Calculated properties

Compound; Symmetry; Case; measured; Functional; Remark; Calculated smallest direct gap [eV]
trirutile-type Ta2MgO6; -; (001) facet, 13.8 Å thick film; bulk Ta2MgO6 (P42/mnm): band gap = 4.28 eV (absorption edge in optical transmission); HSE06@PBE; -; 4.692
ordered MoS1.5Se0.5; C2/m; nanosheet, 1L; -; GLLB-SC; -; 2.337
ordered PbSe0.2Te0.8; C2/m; (100) facet, 19.8 Å thick film; -; PBE; -; 0.836
beta-GaAlO3; -; (100) facet, 5.2 Å thick film; GaAlO3 (alloy, R-3c): band gap = 6.45 eV (film, XPS energy-loss onset); revPBE; -; 2.332
ordered Hf0.5Zr0.5O2; P21/c; (001) facet, 8.0 Å thick film; -; HSE03; -; 4.597
Ga5NP3As; Imm2; (100) facet, 5.6 Å thick film; -; r²SCAN; doubtful: the gap is so narrow that the bands may be crossed or inverted; 0.408
HfO2; Pbca; -; HfO2 (monoclinic, P21/c): smallest direct gap = 5.61 eV (powder, 300 K, diffuse reflectance); HSE06@PBE; -; 5.838
FeSbAs; Pmn21; -; -; HSEsol; doubtful: the step to a band edge, which was taken from another method's bands, may not hold here; 1.552